Cu$_2$Ca$_3$ (#164) by DFT (LDA) => average volume per atom 24.0 Å3/atom
Sn$_2$CuCo (#119) by DFT-PBEsol => average volume per atom 16.4 Å3/atom
HfCaNa$_2$Te$_4$ (#10), (001) plane strained biaxially by -1.6% by DFT-r2SCAN => average volume per atom 30.0 Å3/atom
CoLa (#63) by DFT-PBEsol => average volume per atom 21.5 Å3/atom
HgCdBeSe$_3$ (#156) by DFT-PBEsol => average volume per atom 24.4 Å3/atom
Al$_5$NP$_3$Sb (#8) by vdW-DF-C09 => average volume per atom 19.7 Å3/atom
AlNiLa (#189) by SevenNet-0 (machine-learned potential) => average volume per atom 20.1 Å3/atom
bismuth niobate (#36), +1.5% strain applied along the [010] axis by HISS => average volume per atom 13.9 Å3/atom; vs experiment: unstrained BiNbO4 (P-1): volume = 13.55 Å³/atom (diffraction)
SnAu$_2$SrBa (#5) by DFT-r2SCAN => average volume per atom 29.0 Å3/atom
10H-silicon carbide (#156) by GFN1-xTB (tight binding) => average volume per atom 11.3 Å3/atom; vs experiment: volume = 10.34 Å³/atom (diffraction)
Pb$_2$SrTe$_3$ (#71) by r²SCAN+rVV10+SOC => average volume per atom 35.2 Å3/atom
As4Se7 (P-1) by rVV10 => average volume per atom 27.6 Å3/atom